Computed values

| compound | space group | case | observed | functional | result |
|---|---|---|---|---|---|
| α-quartz SiO2 | - | +1.5% biaxial strain in the (0001) plane | - | rigid-ion Morse (force field) | E_strained − E_unstrained 1.595 meV atom⁻¹; half-trace of the in-plane stress tensor (compression negative) 1.313 GPa |
| Ag1 Al1 | Pm, No. 6 | +1.5% biaxial strain in the (001) plane | unstrained Ag1 Al1 (R-3m): volume 17.18 Å³/atom (diffraction) | r2SCAN meta-GGA | average volume per atom 17 Å³/atom |
| Ga1 Na1 Se1 Te1 | P63mc, No. 186 | on the lattice of InGaSeTe | - | r2SCAN+rVV10 | average DOS within approximately ±0.2 eV of the Fermi level 0.962 states/eV per atom |
| Cs2Ba3Sr3 | R3m | -1% uniaxial strain along [0001] | - | DFT (PBE) | unit cell dimension a 7.242 angstrom; unit-cell edge length c 35.13 angstrom; ρ 2.937 g/cm^3; mean nearest-neighbour distance 4.372 angstrom; shortest Cs nearest-neighbour distance 4.357 angstrom; d_max from Cs to its first coordination shell 4.444 angstrom |
| Sr2TaSnO6 | C2/m | - | - | SevenNet-l3i5 (machine-learned potential) | average volume per atom 14 Å³/atom |
| O14 P4 Ti1 V1 | P1, No. 1 | - | - | DFT (PBE) | largest single-site spin moment (m_max) 0.787 Bohr magnetons |
| HfTa2TiSi4 | Pmmm | - | - | PET-OMat-S (machine-learned potential) | bulk modulus K 152 GPa |
| Cr1 Lu2 O6 V1 | P4/mmm, No. 123 | - | - | DFT (PBE) | E_form -2.5 eV atom⁻¹ |